Simulation summary

With DFT (PBEsol), we obtain for AuMn (space group No. 12) ((100)-plane biaxial strain: -1%) a lattice constant a of 4.875 Å, a lattice constant b of 2.904 Å, a density of 13.58 g/cm³, a mean distance to the nearest neighbour of 2.730 Å, a shortest distance from Au to its first shell of neighbours of 2.730 Å and a longest distance from Au to its first shell of neighbours of 2.904 Å. Calculations on hexagonal WC (space group P-6m2) with DFT (PBEsol) yield a lattice constant a of 2.898 Å, a lattice constant c of 2.828 Å, a density of 15.81 g/cm³ and a mean distance to the nearest neighbour of 2.191 Å. As measured, WC (P-6m2) has a = 2.906, c = 2.839 Å (δ-WC, hexagonal, 298 K) and a density of 15.5 g/cm³ (hexagonal). Calculations on ordered CuIn0.5Ga0.5Se2 (space group No. 82) with DFT (PBE) yield a lattice constant a of 5.775 Å, a lattice constant c of 11.56 Å, a density of 5.403 g/cm³, a mean distance to the nearest neighbour of 2.471 Å, a shortest distance from In to its first shell of neighbours of 2.641 Å and a longest distance from In to its first shell of neighbours of 2.641 Å. Calculations on 2H-tungsten(IV) selenide (space group No. 194) ((0001)-plane biaxial strain: -0.5%) with PBE+D3(BJ) yield a lattice constant a of 3.264 Å, a lattice constant c of 12.81 Å, a density of 9.598 g/cm³, a mean distance to the nearest neighbour of 2.533 Å, a shortest distance from Se to its first shell of neighbours of 2.533 Å and a longest distance from Se to its first shell of neighbours of 2.533 Å. Experiment gives unstrained WSe2 (hexagonal, P63/mmc) a = 3.29, c = 12.95 Å and a density of 9.2 g/cm³ (298 K). Calculations on ordered Hf0.75Zr0.25N (space group No. 12) (uniaxially strained by +3% along [010]) with DFT (r2SCAN) yield a lattice constant a of 10.51 Å, a lattice constant b of 3.297 Å, a lattice constant c of 5.517 Å, a density of 12.03 g/cm³, a mean distance to the nearest neighbour of 2.247 Å and a shortest distance from N to its first shell of neighbours of 2.231 Å. With DFT (PBE), we obtain for KSrVO4 (potassium strontium orthovanadate) (space group No. 62) a lattice constant a of 7.532 Å, a lattice constant b of 5.929 Å, a lattice constant c of 10.09 Å, a density of 3.561 g/cm³, a mean distance to the nearest neighbour of 1.968 Å and a shortest distance from Sr to its first shell of neighbours of 2.580 Å. As measured, it has a = 7.4, b = 5.812, c = 9.961 Å (diffraction, on the paper's own axes). Calculations on LiBaGaP2 (space group I-4m2) (-2% uniaxial strain along [001]) with DFT (PBEsol) yield a lattice constant a of 3.991 Å, a lattice constant c of 12.81 Å, a density of 4.490 g/cm³, a mean distance to the nearest neighbour of 2.629 Å, a shortest distance from Ba to its first shell of neighbours of 3.335 Å and a longest distance from Ba to its first shell of neighbours of 3.335 Å. Calculations on TeSe (space group P4/mmm) with DFT (PBEsol) yield a lattice constant a of 4.194 Å, a lattice constant c of 2.979 Å, a density of 6.547 g/cm³, a mean distance to the nearest neighbour of 2.965 Å, a shortest distance from Te to its first shell of neighbours of 2.965 Å and a longest distance from Te to its first shell of neighbours of 2.979 Å. With DFT (PBEsol), we obtain for BiNbO4 (bismuth orthoniobate) (space group No. 115) a lattice constant a of 3.567 Å, a lattice constant c of 5.765 Å, a density of 8.282 g/cm³ and a mean distance to the nearest neighbour of 2.117 Å. In experiments on BiNbO4 (phase not stated), the density is 7.297 g/cm³ (from XRD lattice parameters). Calculations on AlSc4YN6 (space group No. 99) ((001)-plane biaxial strain: -1%) with DFT (PBEsol) yield a lattice constant a of 3.157 Å, a lattice constant c of 13.55 Å, a density of 4.669 g/cm³, a mean distance to the nearest neighbour of 2.134 Å, a shortest distance from Sc to its first shell of neighbours of 2.053 Å and a longest distance from Sc to its first shell of neighbours of 2.308 Å. Calculations on WC-type NbN (space group P-6m2) (at 4 GPa) with DFT (PBEsol) yield a lattice constant a of 2.922 Å, a lattice constant c of 2.846 Å, a density of 8.439 g/cm³, a mean distance to the nearest neighbour of 2.207 Å, a shortest distance from N to its first shell of neighbours of 2.207 Å and a longest distance from N to its first shell of neighbours of 2.207 Å. Experimentally, NbN (NaCl type, Fm-3m) at ambient pressure has a density of 8.4 g/cm³. Experimentally, NbN (P-6m2) at ambient pressure has a = 2.94, c = 2.79 Å (diffraction). With DFT (PBE), we obtain for ordered BaZr0.5Ti0.5O3 (space group No. 225) (at p = 15 GPa) a lattice constant a of 8.042 Å, a density of 6.509 g/cm³, a mean distance to the nearest neighbour of 2.142 Å, a shortest distance from Ti to its first shell of neighbours of 1.952 Å, a longest distance from Ti to its first shell of neighbours of 1.952 Å and a change in volume of -7.732 %.